First-principles data

r2SCAN+rVV10 gives C14H22N2NiO4S4 in P-1 a volume per atom of 9.8 Å3/atom. Experiment gives it a volume of 10.13 Å³/atom (100 K, diffraction).
r²SCAN predicts that intermetallic BaPdAl9 in P6_3/mmc, No. 194 has an unsigned quadrupole coupling constant (QCC) of Pd of 7.39 MHz and a highest-frequency Pd NQR line of 2.22 MHz.
r²SCAN predicts that V2Sb (vanadium antimonide) in I4/mmm, No. 139 has an avg. Bader charge (V) of 0.56 e and an avg. Bader charge (Sb) of -1.13 e.
r2SCAN+U predicts that Ac2MgMnO6 in Fm-3m has an Ac-site field-gradient asymmetry parameter of 0.00, an EFG tensor eigenvalue Vzz for O of 5.17 ×10²¹ V/m², an O-site field-gradient asymmetry parameter of 0.00, an unsigned quadrupole coupling constant (QCC) of O of 3.20 MHz and a highest-frequency O NQR line of 0.960 MHz.
r2SCAN+U+rVV10 gives Mn3PtO8 (manganese platinum oxide) in R-3m, No. 166 a ΔHf of -1.47 eV/atom.
r²SCAN gives intermetallic Sc5Zr3 in Cmmm, No. 65 a reflectivity for light of wavelength 450 nm of 51 %, a reflectivity for light of wavelength 550 nm of 52 %, a reflectivity for light of wavelength 633 nm of 55 % and a reflectivity for light of wavelength 650 nm of 56 %.
r²SCAN gives intermetallic La2Cu2Al3 in C2/m, No. 12 a reflectivity for light of wavelength 450 nm of 59 %, a reflectivity for light of wavelength 550 nm of 59 %, a reflectivity for light of wavelength 633 nm of 57 % and a reflectivity for light of wavelength 650 nm of 56 %.
r²SCAN gives intermetallic HfFe6Al6 in Immm, No. 71 an incompressibility of 133 GPa.
r2SCAN+U shifted to the HSE06 gap predicts that Mn3FeCr2(PO4)6 in P1, No. 1 has a 589 nm refractive index for polarization 45° off the c-axis of 1.87, a refractive index n at 54° from [010] (λ = 589 nm) of 1.93 and a n(589 nm) at 14° from the a axis of 1.96.
r²SCAN gives TaCrSi2 (tantalum chromium silicide) in Pbam, No. 55 a ΔHf of -0.37 eV/atom.
r²SCAN predicts that the 121Sb Mössbauer parameters of KTl2SbF6 in P2_1/c, No. 14 has an isomer shift at Sb nuclei (InSb standard) of -12.43 mm/s, an e²qQ for Sb of 0.97 mm/s, an EFG tensor eigenvalue Vzz for Sb of -2.22 ×10²¹ V/m² and a Sb-site field-gradient asymmetry parameter of 0.43.
r²SCAN predicts that AuSbS in P2_13, No. 198 has an avg. Bader charge (Au) of -0.19 e, an avg. Bader charge (Sb) of 0.87 e and an avg. Bader charge (S) of -0.69 e.
r²SCAN predicts that Ca2PtGe2 (calcium platinum germanide) in C2/m, No. 12 has a ρλ along the worst axis of 64.3 ×10⁻¹⁶ Ω m².
r²SCAN predicts that intermetallic La2AuGa3Al4 in P-4m2, No. 115 has a λ at the reflectance dip of 460 nm and a reflectivity at the dip of 57 %.
r2SCAN+U predicts that BeGaVO4 (beryllium gallium vanadium oxide) in Cmcm, No. 63 has an E_hull of 60 meV per atom and a calculated density of 4.87 g/cc.
r2SCAN+rVV10 predicts that NaCl-type LaSe has an incompressibility of 76 GPa. In experiments on it, the bulk modulus is 74 GPa (powder, synchrotron X-ray diffraction in a diamond anvil cell).